- monoclinic Sc2TiSiO7 in Cm: rigid-ion Morse (force field) mean atomic volume 12.5 Å³/atom
- cubic ScAl in Fd-3m: PET-OMat-S (machine-learned potential) mean atomic volume 19.6 Å³/atom
- tetragonal CuSn2ZnO4 in P4mm, at p = 2 GPa: r2SCAN+D3(BJ) mean atomic volume 13.6 Å³/atom
- hexagonal ZnGeN2 in P-6m2: PBE+D3(BJ) mean atomic volume 12.9 Å³/atom; vs observed: ZnGeN2 (Pna21): volume 11.40 Å³/atom (diffraction)
- monoclinic HfVO4 in P2_1/c: PET-OMat-S (machine-learned potential) mean atomic volume 11.5 Å³/atom
- monoclinic TaNb4N5 in C2/m: MACE-MPA-0 (machine-learned potential) mean atomic volume 11.1 Å³/atom
- orthorhombic Cd3HgSTe3 in Pmm2: Stillinger-Weber (force field) mean atomic volume 31.4 Å³/atom
- orthorhombic GeSiO4 in Cmmm, uniaxial [001] strain of -2.4%: rigid-ion Morse (force field) mean atomic volume 8.8 Å³/atom
- monoclinic W2SSe3 in C2/m, (100) plane strained biaxially by +2%: PBE+D3(BJ) mean atomic volume 19.8 Å³/atom
- rhombohedral CuRh2N2Cl2 in R3m, (11-20) plane strained biaxially by +2.25%: DFT-PBEsol mean atomic volume 14.0 Å³/atom
- orthorhombic BaZrTe3 in Pnma: DFT-PBEsol mean atomic volume 32.0 Å³/atom
- trigonal GaAlN2 in P3m1, uniaxial [0001] strain of +2%: DFT-PBEsol mean atomic volume 11.1 Å³/atom